Calculated properties

Compound  Symmetry  System  Method  Result  experiment
tetragonal SnSi3  P-4m2  at 1 gigapascals  r2SCAN meta-GGA  min. optical phonon freq. at Γ (imag. as negative) 105.4 cm^-1; isotropic average of the lattice thermal conductivity tensor at 300 K 62.78 W/(m·K); κ_lat ⊥ c at 300 K 69.31 W/(m·K); κ_ph ∥ c at 300 K 49.71 W/(m·K); orientation-averaged phonon thermal conductivity at 300 K for isotopically pure material 70.46 W/(m·K)  -
trigonal LuInGa2N4  P3m1  -  PET-OMat-S (machine-learned potential)  min. optical phonon freq. at Γ (imag. as negative) 53.78 cm^-1; isotropic average of the lattice thermal conductivity tensor at 300 K 30.63 W/(m·K); κ_lat ⊥ c at 300 K 38.31 W/(m·K); κ_ph ∥ c at 300 K 15.29 W/(m·K); orientation-averaged phonon thermal conductivity at 300 K for isotopically pure material 31.34 W/(m·K)  -
tetragonal Ti2As  I4/mmm  -  HSE06 hybrid DFT  min. optical phonon freq. at Γ (imag. as negative) 111.9 cm^-1  -
orthorhombic vanadium disilicide  Cmcm  with the lattice vectors of TiSi2  r2SCAN meta-GGA  min. optical phonon freq. at Γ (imag. as negative) 130.1 cm^-1  -
monoclinic Nb5Hf  C2/m  uniaxial strain ε = -1% along [100]  PET-OMat-S (machine-learned potential)  min. optical phonon freq. at Γ (imag. as negative) 93.76 cm^-1  -
tetragonal bismuth oxyselenide  I4/mmm  at 5 gigapascals  r2SCAN meta-GGA  min. optical phonon freq. at Γ (imag. as negative) 65.03 cm^-1; isotropic average of the lattice thermal conductivity tensor at 300 K 4.014 W/(m·K); κ_lat ⊥ c at 300 K 4.796 W/(m·K); κ_ph ∥ c at 300 K 2.451 W/(m·K); orientation-averaged phonon thermal conductivity at 300 K for isotopically pure material 4.058 W/(m·K)  Bi2O2Se (I4/mmm) at ambient pressure: thermal conductivity 1 W/(m K) (polycrystal, 295 K, measured total); Bi2O2Se (I4/mmm) at ambient pressure: thermal conductivity 1.74 W/(m K) (single crystal, in the basal plane, 300 K, frequency-domain thermoreflectance), thermal conductivity 0.92 W/(m K) (single crystal, along c, 300 K, frequency-domain thermoreflectance)
orthorhombic Y2CuAg  Amm2  -  DFT (PBEsol)  min. optical phonon freq. at Γ (imag. as negative) 99.34 cm^-1  -
cubic Mn3Ge  Fm-3m  -  r2SCAN meta-GGA  min. optical phonon freq. at Γ (imag. as negative) 158.2 cm^-1  -
rhombohedral Al7As4Sb3  R3m  with the lattice vectors of Al7P4Sb3  r2SCAN meta-GGA  min. optical phonon freq. at Γ (imag. as negative) 33.83 cm^-1  -
trigonal B3GaAs4  P3m1  with the lattice vectors of B3GaP4  DFT (PBEsol)  min. optical phonon freq. at Γ (imag. as negative) 42.84 cm^-1  -
cubic ZnPd2Cu  Fm-3m  ε_biax = -1.6% in the (110) plane  CHGNet 0.3.0 (machine-learned potential)  min. optical phonon freq. at Γ (imag. as negative) 94.49 cm^-1  -
tetragonal V8Pd  I4/mmm  at 3 gigapascals  r2SCAN meta-GGA  min. optical phonon freq. at Γ (imag. as negative) 147.8 cm^-1  -
orthorhombic CuVO3  Cmcm  -  DFT (PBEsol)  min. optical phonon freq. at Γ (imag. as negative) -102.9 cm^-1  -
rhombohedral PbB2SiO6  R-3  -  HSE06 hybrid DFT  min. optical phonon freq. at Γ (imag. as negative) 90.62 cm^-1  -
Ra2AuInO4  P4/mmm  -0.75% biaxial strain in the (110) plane  DFT (PBEsol)  min. optical phonon freq. at Γ (imag. as negative) 56.25 cm^-1  -
tetragonal In2GaAl2As5  I-4m2  with the lattice vectors of In2GaAl2P5  r2SCAN meta-GGA  min. optical phonon freq. at Γ (imag. as negative) 42.59 cm^-1; one-third of the trace of the high-frequency dielectric tensor 9.454; directionally averaged long-wavelength refractive index 3.075  -